DFT results

Compound & Space group & Case & Method & Remark & Result & measured \\
\hline
Nb2C & P-3m1 & (11-20) surface, 6.2 Å film & PET-OMat-S (machine-learned potential) & - & surface energy per unit area 2.89 J/m^2 & - \\
Cd$_3$ZnSe$_3$S & Pm & - & PET-OMat-S+D3(BJ) (machine-learned potential) & - & isotropic shear modulus μ (Hill approximation) 17.08 GPa; Young's modulus E in the Hill approximation 46.38 GPa; formation energy referenced to the Pmm2 phases of Cd$_3$ZnSe$_4$ and Cd$_3$ZnS$_4$ 2.161 meV atom⁻¹ & - \\
InGaAsSb & R3m & (11-20) surface, 6.5 Å film & DFT (PBE) & - & ionization energy 4.64 eV & - \\
Sc3In2GaN6 & C2/m & - & DFT (PBEsol) & - & a-axis length 5.553 Å; b-axis length 9.625 Å; unit-cell edge length c 5.417 Å; theoretical density 6.322 g cm⁻³; average nearest-neighbor distance ⟨d$_{NN}$⟩ 2.212 Å; ∠(a, c) of the conventional cell 109.9 degrees & - \\
cubic titanium hydride & - & (111) surface plane, 7.7 Å thin film & DFT (r2SCAN) & - & density of states N(E) averaged over approximately E$_F$ ± 0.2 eV 0.632 states/eV per atom & - \\
VTaC$_2$ & R$\bar{3}$m & hafnium-on-tantalum substitution (Hf$_\text{Ta}$), 25% Hf-doped & revPBE & - & density of states N(E) averaged over approximately E$_F$ ± 0.4 eV 0.434 states/eV per atom & - \\
Si$_2$CGe & R3m & (11$\bar{2}$0) surface plane, 5.0 Å thin film & SevenNet-l3i5 (machine-learned potential) & - & surface energy per unit area 0.77 J/m^2 & - \\
Cs$_2$MoTlF$_6$ & Fm$\bar{3}$m & (110) surface plane, 6.8 Å thin film & r2SCAN+D3(BJ) & - & highest spin moment of any atom 1.642 μB & - \\
Mg$_4$ZnO$_5$ & C2/m & (100) surface plane, 17.2 Å thin film & DFT (PBE) & - & ionization energy 3.97 eV & - \\
BiSbSeSTe & - & isolated sheet & DFT (PBEsol) & doubtful: the cell and its end members may not have kept one structure & mixing energy relative to isostructural BiSbSe$_2$Te and BiSbS$_2$Te sheets -0.382 meV atom⁻¹ & - \\
D019 NbCo$_3$ & - & (0001) surface plane, 4.1 Å thin film & RPBE & - & density of states N(E) averaged over approximately E$_F$ ± 0.2 eV 1.936 states/eV per atom & - \\
MgMnRh$_4$O$_8$ & F$\bar{4}$3m & - & HSEsol & - & highest spin moment of any atom 4.035 μB & - \\
lead(II) bromide (PbBr$_2$) & P6$_3$mc & isolated sheet, 3-layer stack & DFT (LDA) & - & energy of cleavage 0.13 J/m^2 & - \\
rock-salt tin(II) telluride & - & (001) surface plane, 15.7 Å thin film & DFT (PBEsol) & - & average nearest-neighbor distance ⟨d$_{NN}$⟩ 3.022 Å; vertical distance between the film's topmost and bottommost nuclei 12.50 Å; minimum interatomic distance 2.965 Å & - \\
Ga3N2P & P3m1 & neutral N vacancy (site 1 of 4), 36-atom cell & DFT (PBE) & - & density of states N(E) averaged over approximately E$_F$ ± 0.4 eV 0.140 states/eV per atom & - \\
2H-WSSe & - & - & r2SCAN+D3(BJ) & - & V/N 19.2 Å³/atom & - \\
LaCoSi & - & (100) film, about 8 Å thick (on the ordered crystal's own axes), with Ga for the outermost Si & DFT (r2SCAN) & - & theoretical electronic band gap 0.00 eV & - \\
GeSi$_5$N$_8$ & Pm & oxygen-on-nitrogen substitution (ON) (site 6 of 8), substituted fraction x = 1/24 & r2SCAN+rVV10 & doubtful & ΔE$_{sub}$ 1.43 eV & - \\
Cd2HgSe3 & P3m1 & neutral Cd vacancy (site 2 of 2), 24-atom cell, from the pure elements & PBE+D3(BJ) & doubtful: it includes the strain energy of another functional's geometry & formation energy E$_f$ 3.05 eV & - \\
rhombohedral tungsten disulfide & - & isolated sheet, 3-layer stack & rev-vdW-DF2 & doubtful & ionization energy 5.29 eV & WS2 (R3m): ionisation energy 5.74 eV (film, 1 layer) \\
α-magnesium chloride & - & isolated sheet, 2-layer stack & r2SCAN+D3(BJ) & - & effective mass of electrons 0.38 m_e & - \\
NiPtSi & P-62m & - & MACE-MPA-0 (machine-learned potential) & - & formation enthalpy -0.56 eV per atom & - \\
CaCdI$_4$ & P2/m & isolated sheet, 4-layer stack & PBE+D3(BJ) & - & energy of cleavage 0.22 J/m^2 & - \\
BaSrBiCl & P4/mmm & - & DFT (r2SCAN) & doubtful: the gap is so narrow that the bands may be crossed or inverted & theoretical minimum vertical band gap 0.016 eV & - \\